formula; symmetry; system; experiment; theory; result
MoZrVTe6 (molybdenum zirconium vanadium telluride); Cm, monoclinic; -; -; r2SCAN+rVV10; formation energy -0.49 eV/atom
intermetallic Co4Pt3Mn2; C2/m, monoclinic; -; -; PET-OMat-S (machine-learned potential); volume 13.2 Å³/atom
intermetallic Ag4Au5Pd; P2/m, monoclinic; -; -; HSE06; calculated band gap 0.00 eV
intermetallic Ti2Nb3Ru5; P4/mmm, tetragonal; at 10 GPa; -; SOGGA; density of states within about 0.2 eV of the Fermi level 0.859 states/eV per atom
NiSe2 (nickel diselenide); C2/m, monoclinic; -; NiSe2 (Pa-3): volume 17.65 Å³/atom (diffraction); r2SCAN; volume 17.9 Å³/atom
Al2 As1 In3 Sb4; Imm2, orthorhombic; -; -; PBEsol; median energy of the optical transitions 3.066 eV
Rb2PdNiH6 (rubidium palladium nickel hydride); P-3m1, trigonal; -; -; r2SCAN; bulk modulus 28 GPa
Al1 Mn5 Si2; I4/mmm, tetragonal; -; -; PBEsol; magnetic moment 0.65 μB/atom
PbMgS2; I-42d; -; -; PET-MAD-S 1.6 (machine-learned potential); lowest optical phonon at the zone centre (negative if imaginary) 46.17 cm⁻¹
C6H2B2Cl2Se4; P-1, triclinic; -; -; rVV10; electron effective mass 1.13 m_e
CuNbO3 (copper niobium oxide); P2_1/c, monoclinic; -; -; PBEsol; formation energy -2.00 eV/atom
Ce2AsCl2I; P4mm; +3% uniaxial strain along [001], other dimensions held; -; LAK; "density of states within about 0.2 eV of the Fermi level 2.114 states/eV per atom; spin polarisation near the Fermi level 99.04 %; largest spin moment on one atom 1.111 μB"